r2SCAN run on Nb₃As (Pm3̄n, No. 223) finished: electronic density of states near the Fermi level (within about 0.4 eV) = 0.514 states/eV per atom
r2SCAN run on MgGeO3 (C2/m) finished: calculated band-gap energy = 2.92 eV; vs experiment: MgGeO3 (Pbca): optical gap = 5.68 eV (polycrystal, 295 K, diffuse reflectance)
PBEsol run on chalcopyrite CdGeAs2 (I-42d), (110) surface, 4.2 Å film finished: specific surface energy = 0.49 J m-2
PBE run on LaAuAl3 (I4mm), (100) surface, 8.8 Å film finished: specific surface energy = 1.21 J m-2
MEAM (force field) run on hcp zirconium(112̄0) slab, thickness t = 9.7 Å finished: specific surface energy = 2.38 J m-2; vs experiment: Zr (α (hcp), P63/mmc): mean surface energy = 1.9 J/m²
PBEsol run on NaZn₄As₃ (R3̄m, No. 166) finished: electronic density of states near the Fermi level (within about 0.4 eV) = 0.081 states/eV per atom
PBEsol run on InGa₆AlN₈ (Pm, No. 6) finished: a-axis length = 5.225 Å, cell parameter along the b axis = 3.210 Å, lattice parameter c = 11.18 Å, conventional-cell β = 90.12 °
PBEsol run on molybdenum(IV) sulfide (MoS₂), neutral S on the Mo site in a sheet, in-plane strain εxx = εyy = -2.4%, 36 atoms per cell finished: VBM depth below vacuum = 5.47 eV
PBEsol run on ordered In₀.₂Ga₀.₈Sb(112̄0) slab (R3m, No. 160), thickness t = 8.8 Å finished: EA = 4.03 eV
vdW-DF run on rhombohedral elemental antimony (R3̄m, No. 166), neutral single vacancy, 32 atoms per supercell finished: electronic density of states near the Fermi level (within about 0.4 eV) = 0.339 states/eV per atom
optB88-vdW run on platinum digermanide (PtGe₂) (Pnnm, No. 58), (010) slab, thickness t = 12.4 Å finished: electronic density of states near the Fermi level (within about 0.2 eV) = 0.534 states/eV per atom
PBE+D3(BJ) run on W₃MoS₅Se₃ (Cm, No. 8), neutral missing S atom (site 5 of 5), 24 atoms per supercell finished: calculated largest energy gap near the Fermi level = 0.229 eV, calculated occupied-unoccupied gap = 0.229 eV
PBE run on ordered Hf₀.₅Ti₀.₅Si₂(110) slab (F222, No. 22), thickness t = 8.5 Å finished: specific surface energy = 2.09 J m-2
optB88-vdW run on ScSbSeTe2 (R3m), sheet, 1 layer (remark: doubtful) finished: VBM depth below vacuum = 5.93 eV
LDA run on Hf₆ZrMoN₄ (Imm2, No. 44) (remark: doubtful: it includes the strain energy of another functional's geometry) finished: mixing energy relative to Hf₃ZrN₂ and Hf₃MoN₂ in the Amm2 structure = 5.290 meV/atom
rev-vdW-DF2 run on CsCl-type OsZr, neutral missing Zr atom, zirconium-rich, 32 atoms/cell (remark: doubtful: it includes the strain energy of another functional's geometry) finished: formation energy E_f = 4.70 eV
r2SCAN run on Ac₃In (P6₃/mmc, No. 194), Ba on the Ac site, 1 in every 18 substituted finished: electronic density of states near the Fermi level (within about 0.4 eV) = 1.056 states/eV per atom
PBEsol run on cupric selenide (CuSe) (P6₃/mmc, No. 194), (101̄0) slab, thickness t = 13.4 Å finished: specific surface energy = 0.72 J m-2
MACE-MPA-0+D3(BJ) (machine-learned potential) run on BeSnAs₂ (R3m, No. 160) finished: GH = 30.63 GPa, polycrystalline Young's modulus (Hill) = 80.27 GPa, elastic constant C11 = 121.4 GPa, elastic constant C12 = 51.39 GPa, elastic constant C13 = 38.27 GPa, elastic constant C33 = 136.0 GPa
PBE run on HfTi₂NbN₄ (P3m1, No. 156), neutral missing Nb atom, 32-atom host supercell, chemical potentials taken from the elemental phases finished: formation energy E_f = 3.18 eV
PBEsol run on ordered Sn₀.₅Ge₀.₅O₂(001) slab (I4₁/a, No. 88), thickness t = 10.7 Å finished: specific surface energy = 0.67 J m-2
r2SCAN run on CdZnSeTe(112̄0) slab (R3m, No. 160), thickness t = 6.4 Å finished: specific surface energy = 0.36 J m-2
LDA run on NaSnBi₂ (P4/mmm, No. 123) (remark: doubtful: it includes the strain energy of another functional's geometry) finished: mixing energy relative to NaSn₃ and NaBi₃ in the Pm3̄m structure = -7.414 meV/atom
PBEsol run on iron palladium (FePd) (P6₃/mmc, No. 194) finished: a-axis length = 2.673 Å, lattice parameter c = 8.560 Å, ρ = 10.17 g cm⁻³, nearest-neighbor distance averaged over all atoms = 2.638 Å, min. internuclear distance = 2.638 Å
PBE run on ordered Cd₀.₅Zn₀.₅S (P3m1, No. 156), Sb on the Zn site (site 1 of 2), 1 in every 8 substituted (remark: doubtful: the moment doesn't fit the electron count, so bands are partly filled on this k-mesh) finished: total spin moment ms of the cell = 0.787 μB, maximum site-projected spin moment = 0.538 μB
LDA run on MoVS₄ (P6̄m2, No. 187), neutral Mo on the vanadium site, 24 atoms per supercell finished: electronic density of states near the Fermi level (within about 0.4 eV) = 0.326 states/eV per atom, spin polarisation of the electronic states near the Fermi level = -3.03 %, total spin moment ms of the cell = 0.365 μB, maximum site-projected spin moment = 0.133 μB
HSE06@PBE run on cadmium dichloride (CdCl₂) (R3̄m, No. 166), two-dimensional (2D) nanosheet, 2 monolayers finished: EA = 3.91 eV
PBEsol run on Ag₂InSn, slab model of the (010) surface, film thickness ~10 Å, plane indexed on the ordered lattice finished: vacuum work function = 4.22 eV
r2SCAN run on ordered AlP₀.₅Sb₀.₅(112̄0) slab (R3m, No. 160), thickness t = 16.6 Å finished: nearest-neighbor distance averaged over all atoms = 2.433 Å, height difference between the highest and lowest nuclei in the film = 15.51 Å, min. internuclear distance = 2.316 Å
PBE+D4 run on GaAlNP(112̄0) slab (R3m, No. 160), thickness t = 7.0 Å finished: VBM depth below vacuum = 4.81 eV
PBEsol run on ordered Cd₀.₅Hg₀.₅Te (P4̄m2, No. 115) finished: mixing energy relative to CdTe and HgTe in the F4̄3m structure = 4.620 meV/atom
SevenNet-0 (machine-learned potential) run on InGa₃Al₂N₆ (P3m1, No. 156), neutral missing Ga atom (site 2 of 3), 36-atom host supercell, chemical potentials taken from the elemental phases finished: formation energy E_f = 7.09 eV